According to GGA-PBE, CrTaSe4 (Cmmm) has a calculated VBM–CBM gap of 0.00 eV.

According to PBE0@PBE, Cd6Se5Te (Cm) (+1.5% biaxial strain in the (010) plane) has a calculated VBM–CBM gap of 1.62 eV.

At the SCAN level, Ba2CoMoO6 (Fm-3m) shows a calculated VBM–CBM gap of 0.00 eV.

At the HSE06 hybrid DFT level, YbMg2Bi2 (P-3m1) (-2.4% biaxial strain in the (0001) plane) (remark: 4f levels left out) shows a calculated VBM–CBM gap of 1.08 eV. Experiment gives unstrained YbMg2Bi2 (P-3m1) a band gap of 0.3 eV (powder, thermal gap from Arrhenius fit of intrinsic resistivity).

At the r2SCAN meta-GGA level, delafossite AgCrO2 (remark: doubtful: two programs disagree under PBEsol) shows a calculated VBM–CBM gap of 1.32 eV. In experiments on AgCrO2 (R-3m), the band gap is 1.68 eV.

According to HSE06@PBE, Cs2LiInCl6 (R-3m) ((0001)-plane biaxial strain: +1.6%, cell clamped out of plane) has a calculated VBM–CBM gap of 4.70 eV.

According to PBEsol+U, a free-standing 2D crystal of NiIBr (biaxially strained in plane by +4%) has a calculated VBM–CBM gap of 1.27 eV.

According to HSE06 hybrid DFT, GeMoN2F4 (Amm2) has a calculated VBM–CBM gap of 3.99 eV.

According to HSEsol, Mo4SSeTe6 (Pm) has a calculated VBM–CBM gap of 1.03 eV.

According to GGA-PBE, Ru2PtNi (P2/m) (pressure: 5 GPa) has a calculated VBM–CBM gap of 0.00 eV.

According to HSE06@PBE, BrF3 (Cmc21) has a calculated VBM–CBM gap of 3.76 eV.

According to GGA-PBE, C15 ZrFe2 (-2.25% strain applied along the [110] axis) has a calculated VBM–CBM gap of 0.00 eV.